First-principles data

GeBi2Sb2Te7 (P-3m1), +1.5% biaxial strain in the (0001) plane | PW91 | theoretical Eg (direct) 0.189 eV
Al3P2As (P3m1) | SevenNet-0 (machine-learned potential) | V/N 21.6 A^3/atom
Bi1 Sb3 Se3 Te3 (R3m), uniaxial strain ∥ [100]: -1.6% | PBE+D3(BJ) | theoretical band gap 0.22 eV
Nb3 O8 W1 (Cmmm), under 3 GPa | DFT-PBEsol | V/N 11.4 A^3/atom
SnSi3C4 (P3m1) | PET-OMat-S (machine-learned potential) | compression modulus 175 GPa
ordered Sn0.2Si0.8C (Imm2), ε_biax = +0.5% in the (001) plane | GFN1-xTB (tight binding) | V/N 11.7 A^3/atom
Eu2GaAl3 (R-3m), -2.25% biaxial strain in the (0001) plane | DFT-PBE | max. atomic spin moment ms 6.704 Bohr magnetons
2H-tungsten diselenide, uniaxial strain ∥ [0001]: -3.6% | B3LYP | theoretical band gap 1.64 eV [measured: unstrained WSe2 (P63/mmc): band gap = 1.25 eV (an indirect gap, at an unstated temperature)]